Tl6Se2S in C2/m
functional: HSE06+D3
theoretical minimum direct band gap: 0.93 eV
theoretical band gap including spin-orbit coupling: 0.49 eV
theoretical density: 9.03 g/cm3
decomposition energy ΔE_d (compound minus competing phases): 7 meV per atom

Hg3As4O12I2 in P-1
functional: HSE06
theoretical minimum direct band gap: 2.16 eV

MnRu2Se5 in Cmc21
functional: r2SCAN+rVV10
theoretical minimum direct band gap: 0.58 eV

Co2IrO6 in P-31m
functional: HSE06
theoretical minimum direct band gap: 1.12 eV

LuRhO3 in Pnma
functional: HSE06
theoretical minimum direct band gap: 2.76 eV
theoretical band gap including spin-orbit coupling: 2.71 eV
experimental value: band gap 2.2 eV (perovskite, approximate value)

WSeF2 in C2/c
functional: r2SCAN+U+rVV10
theoretical minimum direct band gap: 1.25 eV

CaAlIO6 in P312
functional: HSE06
theoretical minimum direct band gap: 5.20 eV

CsRb2Ag3Bi2 in R-3m
functional: HSE06
theoretical minimum direct band gap: 1.76 eV
theoretical band gap including spin-orbit coupling: 1.33 eV

Sc2O3 in R-3c
functional: r2SCAN+U
theoretical minimum direct band gap: 4.86 eV
experimental value: Sc2O3 (Ia-3): band gap 6.3 eV

BaSrGa2Se5 in C2/c
functional: r2SCAN
theoretical minimum direct band gap: 2.16 eV

HgZnAs4 in P1
functional: HSE06
theoretical minimum direct band gap: 0.65 eV

Mg2SnGeP4 in I-4
functional: HSE06
theoretical minimum direct band gap: 2.27 eV

Na2CdOF2 in I4/mmm
functional: HSE06
theoretical minimum direct band gap: 3.78 eV
theoretical band gap including spin-orbit coupling: 1.74 eV

BaSiN2 in Cmce
functional: HSE06
theoretical minimum direct band gap: 4.28 eV
experimental value: optical gap 4.1 eV (roughly, at an unstated temperature)

Ca2MgO3 in P-3m1
functional: HSE06
theoretical minimum direct band gap: 6.01 eV

Mn2Si3O8 in P-4
functional: HSE06
theoretical minimum direct band gap: 2.89 eV

KNa13LaTcSi4O20 in P1
functional: HSE06
theoretical minimum direct band gap: 1.87 eV
theoretical band gap including spin-orbit coupling: 1.87 eV

LiCl in F-43m
functional: HSE06
theoretical minimum direct band gap: 7.45 eV
experimental value: LiCl (rock salt, Fm-3m): band gap 9.4 eV (mostly low-temperature values)

CrSeBr in P-3m1
functional: HSE06
theoretical minimum direct band gap: 2.27 eV

Zr2GeO6 in P-1
functional: r2SCAN
theoretical minimum direct band gap: 4.70 eV

PtO in Pnma
functional: r2SCAN
theoretical minimum direct band gap: 0.71 eV

Al2MoBO6 in Pnma
functional: r2SCAN+U
theoretical minimum direct band gap: 4.26 eV

BiMoO3 in R3c
functional: HSE06
theoretical minimum direct band gap: 1.51 eV

MoBO3 in R-3c
functional: HSE06
theoretical minimum direct band gap: 3.29 eV
theoretical density: 5.16 g/cm3

BiMnO3 in Cc
functional: HSE06+D3
theoretical minimum direct band gap: 1.94 eV
theoretical density: 7.66 g/cm3
decomposition energy ΔE_d (compound minus competing phases): 31 meV per atom
experimental value: BiMnO3 (monoclinic distorted perovskite, C2/c): band gap 0.9 eV (powder, soft X-ray emission and absorption); BiMnO3 (perovskite): density 8.43 g/cm³ (from unit-cell volume)

LiMnO2 in I41/a
functional: r2SCANh
theoretical minimum direct band gap: 2.43 eV
theoretical density: 4.31 g/cm3
experimental value: LiMnO2 (orthorhombic, Pmmn): density 4.2 g/cm³

GaNbTe3 in Cmc21
functional: r2SCAN+rVV10
theoretical minimum direct band gap: 0.60 eV

AlWO4 in C2/m
functional: HSE06
theoretical minimum direct band gap: 2.39 eV

Ga2Mo4O9 in P-3
functional: r2SCAN+U
theoretical minimum direct band gap: 3.14 eV

V2O5 in Pnma
functional: r2SCANh
theoretical minimum direct band gap: 3.47 eV
theoretical density: 3.36 g/cm3
decomposition energy ΔE_d (compound minus competing phases): 19 meV per atom
experimental value: V2O5 (Pmmn): smallest direct gap 2.3 eV (powder, diffuse reflectance); V2O5 (rhombic, Pmmn): density 3.357 g/cm³ (291 K)

Cu2HfO5 in C2/m
functional: r2SCAN
theoretical minimum direct band gap: 0.65 eV

CoSO4 in Pnma
functional: r2SCANh
theoretical minimum direct band gap: 3.84 eV
theoretical density: 3.79 g/cm3
experimental value: density 3.71 g/cm³ (H0_9 type)